| compound | space group | case | theory | remark | result | experimental value |
|---|---|---|---|---|---|---|
| scheelite-type barium molybdate(VI) | - | substitutional gallium on the molybdenum site, doped with 12.5% gallium | r2SCAN | - | theoretical widest gap in the density of states around EF 2.954 eV; theoretical HOMO-LUMO gap 0.328 eV | undoped BaMoO4 (scheelite, I41/a): optical gap = 4.3 eV (powder, solid-state synthesis at 900 C, crystallite size 154 nm, UV-Vis absorption) |
| BiCa2O6Ta | R-3 | neutral oxygen vacancy, 30-atom supercell | DD-r2SCANH | doubtful: the cells may differ in a second way, such as a distortion that only some of them made, so their differences needn't come from the stated change | theoretical widest gap in the density of states around EF 2.480 eV; theoretical HOMO-LUMO gap 2.480 eV | - |
| alpha-trizinc divanadate | - | substitutional germanium on the vanadium site, 1 in every 4 substituted | HSE06 | - | theoretical widest gap in the density of states around EF 3.787 eV; theoretical HOMO-LUMO gap 0.000 eV; total spin magnetic moment of the cell 1 Bohr magnetons; maximum local spin moment 0.152 Bohr magnetons | undoped Zn3V2O8 (Cmce): band gap = 2.96 eV (powder, UV-vis absorption edge with integrating sphere) |
| Al2LaLuO6 | Imm2 | neutral lutetium vacancy, 40-atom supercell | HSE06 | - | theoretical widest gap in the density of states around EF 5.112 eV; theoretical HOMO-LUMO gap 0.483 eV; total spin magnetic moment of the cell 3 Bohr magnetons; maximum local spin moment 0.590 Bohr magnetons | - |